the fcc Co(001) surface (thickness t = 20.8 Å) was studied in WC, where its calculated band gap equals 0.00 eV. Measurements on bulk Co (A1, Fm-3m) find a band gap of 0 eV (metallic, no gap).
A freestanding sheet of Ga₃InSe₂S₂ (Pm) (2 monolayers) was studied in DFT (PBE), where its calculated band gap equals 1.57 eV.
In2AlN3 (Cmc21) was studied in DFT (PBE), where its calculated band gap equals 0.87 eV.
VNbTaC₂N (Pm) was studied in DFT (PBEsol), where its calculated band gap equals 0.00 eV.
Within DFT (PBEsol), La₂MgO₄ (I4/mmm) is found to have a calculated band gap of 2.37 eV.
SnHf3O8 (P2) was studied in r2SCAN+rVV10, where its calculated band gap equals 4.35 eV.
The (001) surface of bcc Fe (Im-3m) (9.9 Å film) was studied in r2SCAN meta-GGA, where its calculated band gap equals 0.00 eV. When bulk Fe (Im-3m) is measured, the band gap is 0 eV (a metal, no gap).
AuHO₂ (Pmn2₁) was studied in HSE06@PBE, where its calculated band gap equals 2.75 eV.
Within HSE06@PBE, a freestanding sheet of PbBr₂ (Cmce) (1L nanosheet) is found to have a calculated band gap of 3.66 eV. Experimentally, bulk PbBr2 (Pnma) has an optical gap of 3.93 eV (8 K, two-photon excitation spectroscopy).
Within HSE06@PBE, the Ga₂GeSiO₇(010) surface (Cm) (thickness t = 12.2 Å) is found to have a calculated band gap of 3.61 eV.
Within DFT (PBEsol), TiO₂(B) (C2/m) is found to have a calculated band gap of 2.72 eV. Measurements on it find a band gap of 3.0 eV (TiO2 (B), n-type).
the ZnK₄P₂(112̄0) surface (R3̄m) (thickness t = 14.1 Å) was studied in LAK, where its calculated band gap equals 0.72 eV.